formula & symmetry & system & experimental value & functional & remark & result \\
\hline
MoSnS$_{2}$Se$_{2}$ & - & isolated sheet & - & r²SCAN & doubtful & work function 5.68 eV \\
TaW$_{3}$Se$_{4}$Te$_{4}$ & No. 156 & - & - & r2SCAN+rVV10 & - & theoretical band gap 0.00 eV \\
2H-tungsten disulphide & - & - & highest zone-centre phonon = 438.3 cm⁻¹ (powder, 300 K, infrared reflectance) & GFN1-xTB (tight binding) & doubtful: it relaxed to a cell whose proportions differ from the given one's by over 8%; without LO-TO splitting & highest zone-center phonon 450 cm⁻¹ \\
cubic Laves phase NbCr$_{2}$ & - & (111) plane strained biaxially by -1% & - & r²SCAN & - & density of states within about 0.2 eV of the Fermi level 0.912 states/eV per atom \\
HfTa2O6 & I4/mmm & - & - & MACE-MPA-0 (machine-learned potential) & without LO-TO splitting & highest zone-center phonon 566 cm⁻¹ \\
ordered Sn$_{0.3}$Ge$_{0.7}$ & No. 160 & +2.25% (0001) biaxial strain, out-of-plane dimension fixed & - & GFN1-xTB (tight binding) & - & energy relative to the unstrained cell 10.45 meV/atom; mean in-plane stress, positive in tension 2.616 GPa \\
zinc-blende indium(III) phosphide & - & +2% axial strain along [111] at fixed cross-section & - & Vashishta (force field) & - & energy relative to the unstrained cell 3.761 meV/atom; uniaxial stress, positive in tension 2.357 GPa \\
RuCoAl$_{2}$ & No. 123 & - & - & GGA-PBEsol & - & volume 12.3 Å³ per atom \\
NiCO3 & R-3c & spins alternating (10-10) planes & - & GGA-PBEsol & - & magnetic moment 0.00 μB per atom \\
tetragonal silver(I) iodide & - & +3% (001) biaxial strain, out-of-plane dimension fixed & - & GFN1-xTB (tight binding) & doubtful: it relaxed to a cell whose proportions differ from the given one's by over 8% & energy relative to the unstrained cell 4.937 meV/atom; mean in-plane stress, positive in tension 0.793 GPa \\
caesium niobate & No. 38 & - & - & GGA-PBEsol & - & formation energy -2.48 eV per atom \\
NbPtS$_{2}$Se$_{2}$ & No. 10 & at the lattice parameters of VPtS$_{2}$Se$_{2}$ & - & PBE+D3(BJ) & - & density of states within about 0.2 eV of the Fermi level 0.660 states/eV per atom \\
Ta2O5 & Pmmn & -0.75% uniaxial strain along [010] & unstrained Ta2O5 (Pmmm): volume = 12.73 Å³/atom (diffraction) & PET-OMAD-S (machine-learned potential) & doubtful & volume 13.7 Å³ per atom \\
La2Co3 & Cmce & - & ordered moment = 0.35 μB (powder, for Co, neutron diffraction) & DFT-LDA & - & density of states within about 0.2 eV of the Fermi level 0.970 states/eV per atom; spin polarisation near the Fermi level -31.86 %; largest spin moment on one atom 0.839 μB \\
RbNaMnO$_{3}$ & No. 63 & - & - & PBE+U & - & lattice constant a 5.893 Å; lattice constant b 10.90 Å; lattice constant c 5.568 Å \\
CuGaSSe & No. 25 & - & - & r²SCAN & - & electron effective mass 0.12 electron masses \\
Co$_{3}$Ni$_{2}$Si$_{10}$ & No. 12 & - & - & GFN1-xTB (tight binding) & - & bulk modulus 134 GPa \\
rock-salt nickel monohydride & - & - & - & GGA-PBE & - & mean Fermi velocity 4.077 10⁵ m/s; shear modulus (Hill average) 68.91 GPa; Young's modulus (Hill average) 185.2 GPa; elastic constant C11 274.5 GPa; elastic constant C12 159.2 GPa; elastic constant C44 77.61 GPa \\
Ta$_2$ScLaO$_8$ & Cm & - & - & r²SCAN & - & theoretical smallest direct gap 4.265 eV \\
W2MoS5Se & - & sheet & - & GGA-PBE & doubtful & electron affinity 4.11 eV \\
Li2Fe2PAs & P4mm & spins alternating (100) planes & - & LAK & - & magnetic moment 0.00 μB per atom \\
PbRuO$_{4}$ & No. 113 & (100) plane strained biaxially by -3% & - & GGA-PBEsol & - & volume 12.1 Å³ per atom \\
Zn$_{3}$S$_{2}$Te & No. 156 & - & - & PET-OMat-S (machine-learned potential) & - & shear modulus (Hill average) 26.88 GPa; Young's modulus (Hill average) 69.43 GPa; elastic constant C11 96.99 GPa; elastic constant C12 34.41 GPa; elastic constant C13 31.82 GPa; elastic constant C33 110.5 GPa \\
Sc$_{5}$NiSb$_{9}$ & No. 85 & - & - & GGA-PBE & - & volume 23.7 Å³ per atom \\
WAl & No. 123 & - & - & DFT-LDA & - & volume 14.8 Å³ per atom \\
GeSi3 & Fmm2 & -1% uniaxial strain along [001] & - & GGA-PBEsol & - & energy relative to the unstrained cell 0.572 meV/atom; uniaxial stress, positive in tension -0.824 GPa \\
V$_{2}$TaMoSi$_{4}$ & No. 25 & - & - & SevenNet-l3i5 (machine-learned potential) & doubtful: it relaxed to a cell whose proportions differ from the given one's by over 8% & formation energy -0.37 eV per atom \\
W2CrO9 & Cmmm & - & - & MACE-MPA-0 (machine-learned potential) & without LO-TO splitting & highest zone-center phonon 884 cm⁻¹ \\
ordered Ge$_{0.25}$Si$_{0.75}$O$_{2}$ & No. 65 & (001) plane strained biaxially by +1.6% & - & PET-OMAD-S+D3(BJ) (machine-learned potential) & - & volume 8.3 Å³ per atom \\
MoOBr & No. 216 & - & - & GGA-PBE & not the ground state; doubtful & largest spin moment on one atom 2.499 μB \\
Y2TaNbO8 & P2 & at 12 GPa & - & DFT-LDA & doubtful: the k-points may have missed a band edge, or a crossing of bands & electron effective mass 2.90 electron masses \\
ordered Hf$_{0.5}$Ti$_{0.5}$C & No. 12 & (100) plane strained biaxially by +3.6% & - & GGA-PBEsol & - & theoretical band gap 0.00 eV \\